Hf2Mn2CSi2 (space group I4/mmm, No. 139), (001)-layered antiferromagnetic order by HSE06 → computed bandgap 0.00 eV
Rh4VHf3 (space group I4/mmm, No. 139) by HISS → computed bandgap 0.00 eV
GdMnRuGe2 (space group I-4m2), +3% biaxial strain in the (001) plane by r2SCAN → computed bandgap 0.00 eV
NpTe (space group Pm-3m) by r2SCAN → computed bandgap 0.00 eV
ordered Ba0.5Sr0.5TiSn2O6 (space group I4mm, No. 107) by GW (G0W0@HSE06) → computed bandgap 3.16 eV
Ti2Sn3S5Se5 (space group Cm) by PBE0 → computed bandgap 1.55 eV
LaNaRb2F6 (space group I4/m, No. 87) by HSE06 → computed bandgap 8.44 eV
BaSrBi2O6 (space group Cm) by LDA → computed bandgap 0.25 eV
SnMg3Se2Te2 (space group R3m, No. 160), +2.4% (11-20) biaxial strain by Hartree-Fock → computed bandgap 5.23 eV
W3Mo3Pt2 (space group P-4m2), +1.2% biaxial strain in the (001) plane by r2SCAN → computed bandgap 0.00 eV
C10H8 (space group P21/c, No. 14), P = 1.5 GPa by HSE06+D3(BJ) (remark: doubtful: the cell isn't fully relaxed) → computed bandgap 3.76 eV [observed: C10H8 (P21/c) at ambient pressure: band gap = 5.5 eV (upper end of the quoted range of measured gaps)]
C4H6N10 (space group P21/c, No. 14) by HISS → computed bandgap 2.71 eV
ScMnS3 (space group Pnma) by PBEsol+DMFT → computed bandgap 0.00 eV
Mg4PbP2Bi2 (space group P4/mmm) by rSCAN → computed bandgap 0.00 eV
layered CoLiO2 (space group R-3m, No. 166) by PBEsol (remark: doubtful) → computed bandgap 0.97 eV
C5FeS5 (space group C2/c) by LDA → computed bandgap 1.91 eV
Sn2Pb2MgS5 (space group R3m, No. 160) by HSE06 → computed bandgap 0.30 eV
C18H4F4N4S4 (space group P-1, No. 2), P = 1.5 GPa by HSE06+D3 → computed bandgap 1.78 eV
MoCrP2 (space group P-6m2, No. 187), P-6m2 site ordering, fraction of unlike pairs = 19% by vdW-DF-cx → computed bandgap 0.00 eV
Ga2In4N5As (space group P3m1, No. 156) by r2SCAN+rVV10 → computed bandgap 0.00 eV
C6Cl2N2S4 (space group P21/c, No. 14), -1.2% (001) biaxial strain by rVV10 → computed bandgap 0.70 eV
β-GaAgO2, -0.5% (100) biaxial strain by TM → computed bandgap 0.33 eV [observed: unstrained GaAgO2 (Pna21): band gap = 2.19 eV (powder)]
ordered In0.6Al0.4Sb0.4As0.6 (space group Imm2, No. 44), +3% biaxial strain in (010), no Poisson relaxation by HSE06 → computed bandgap 0.37 eV
Ti4O5 (space group I4/m, No. 87), +1% [001] uniaxial strain by HSE06 → computed bandgap 0.00 eV
CaIrO3-type Al2O3, P = 6 GPa by PBEsol → computed bandgap 4.75 eV [observed: Al2O3 (phase not stated) at ambient pressure: band gap = 8.86 eV (perpendicular)]
LiAgC2 (space group P-6m2) by HSE06 → computed bandgap 2.14 eV
GaAgS2 (space group Amm2, No. 38), keeping the AgInS2 lattice by r2SCAN → computed bandgap 0.00 eV [observed: unstrained GaAgS2 (I-42d): band gap = 2.73 eV (direct)]
BiPbAg4 (space group F-43m, No. 216) by LDA → computed bandgap 0.00 eV
Pt2CoCr (space group P4/mmm, No. 123), +4.5% biaxial strain in (001), no Poisson relaxation by HSE06 → computed bandgap 0.00 eV
SO2 (space group Aea2, No. 41), +2% [010] uniaxial strain by evGW0@r2SCAN → computed bandgap 7.58 eV
ordered GeS0.625Se0.125Te0.25 (space group P2/m, No. 10) by HSE06 → computed bandgap 0.00 eV
C28H12F4N4O2S2 (space group P-1), at 2 GPa by r2SCAN+D4 → computed bandgap 0.36 eV